Computed values

Compound & Space group & System & experiment & Functional & Remark & Result \\
\hline
ordered SnS1.5Se0.5 & P1 & - & - & GGA-PBEsol & - & theoretical band gap 1.49 eV \\
MoN2Ta & P-3m1 & - & - & GGA-PBEsol & - & DOS within ~0.2 eV of EF 0.385 states/eV per atom \\
altaite (lead telluride) & - & (001) surface, film thickness 16.1 Å & bulk PbTe (rock salt, Fm-3m): band gap 0.32 eV (300 K) & r²SCAN & - & theoretical band gap 1.08 eV \\
Ag2Li7N3 & R-3m & - & - & PET-MAD-S 1.6 (machine-learned potential) & - & G_VRH 37.81 GPa; polycrystalline Young's modulus (Hill) 94.83 GPa; elastic tensor component C11 109.7 GPa; elastic tensor component C12 36.17 GPa; elastic tensor component C13 16.11 GPa; elastic tensor component C33 245.6 GPa \\
3R-MoS2 & R3m & sheet, 2 layers & - & HSE & doubtful: the step to a band edge, which was taken from another method's bands, may not hold here & theoretical smallest valence-to-conduction band gap at the same k-point 2.319 eV \\
alpha-gallium oxide & R-3c & (0001) surface, film thickness 11.2 Å & - & r²SCAN & - & ionization potential (IP) 6.98 eV \\
lanthanum copper oxytelluride & P4/nmm & (100) surface, film thickness 6.3 Å & - & GGA-PBE & - & surface energy σ 0.55 J m-2 \\
ordered PtSe1.25S0.25Te0.5 & - & atomically thin sheet & - & PBE+D3(BJ) & doubtful & vacuum work function 4.49 eV \\
CdN2Si & R3m & (11-20) surface, film thickness 9.5 Å & - & GGA-PBE & - & EA 4.67 eV \\
zinc-blende cadmium sulfide & - & - & formation enthalpy -147.6 kJ/mol (powder, 298 K, oxide melt drop solution calorimetry) & WC & - & formation energy from the elements -0.66 eV per atom \\
Cs2AgF4 & I4/mmm & - & - & GGA-PBE & - & DOS within ~0.2 eV of EF 0.476 states/eV per atom \\
gallium nitride & - & (10-10) surface, film thickness 11.0 Å & electron affinity 4.06 eV ((10-10) face, scanning tunnelling spectroscopy in vacuum) & vdW-DF2 & - & EA 4.31 eV \\
Hf3ZrSn4Te16 & - & sheet & - & GGA-PBEsol & - & DOS within ~0.4 eV of EF 0.379 states/eV per atom \\
HfZrSe4 & P21/m & sheet, 2 layers & - & LDA & - & theoretical smallest valence-to-conduction band gap at the same k-point 0.253 eV \\
SbGaSe2S & - & sheet & - & GGA-PBEsol & - & effective mass of electrons 0.33 m0 \\
aluminum monoxycarbide & R3m & - & - & GGA-PBEsol & without LO-TO splitting & highest optical phonon frequency at Γ 767 1/cm \\
δ-tungsten mononitride & - & biaxially strained by +0.8% in the (0001) plane & - & revPBE & - & DOS within ~0.4 eV of EF 0.532 states/eV per atom \\
BiLiMg & F-43m & (110) surface, film thickness 9.2 Å & - & PBE+D3(BJ) & doubtful: it includes the strain energy of another functional's geometry & surface energy σ 0.33 J m-2 \\
α-PbO2-type tin dioxide & - & (100) surface, film thickness 7.1 Å & - & GGA-PBE & doubtful: it includes the strain energy of another functional's geometry & surface energy σ 1.70 J m-2 \\
ordered Hf0.5Ti0.5SSe & P2/m & atomically thin sheet, 1L nanosheet & - & PBE+D3(BJ) & - & mean nearest-neighbour distance 2.504 Å; vertical height h between the lowest and highest atoms 3.277 Å; unit-cell edge length a 3.547 Å; b-axis length 6.161 Å \\
bcc iron & Im-3m & - & a = 2.866 Å (bcc, ferrite phase in carbon steel) & GGA-PBE & - & unit-cell edge length a 2.832 Å \\
SiTa2V3 & P63/mmc & (10-10) surface, film thickness 4.2 Å & - & GGA-PBEsol & - & mean nearest-neighbour distance 2.451 Å; slab thickness between the outermost nuclei 2.864 Å; closest atom–atom distance 2.136 Å \\
Bi2Sb2Se3Te3 & - & Cl substituting for Te (site 2 of 3) in a sheet, 1 in 6 & - & GGA-PBE & doubtful: it includes the strain energy of another functional's geometry & substitutional energy -0.48 eV \\
ferroelectric orthorhombic zirconia & - & (100) surface, film thickness 13.1 Å & - & HSE06@PBE & doubtful: the cells may differ in a second way, such as a distortion that only some of them made, so their differences needn't come from the stated change & ionization potential (IP) 8.48 eV \\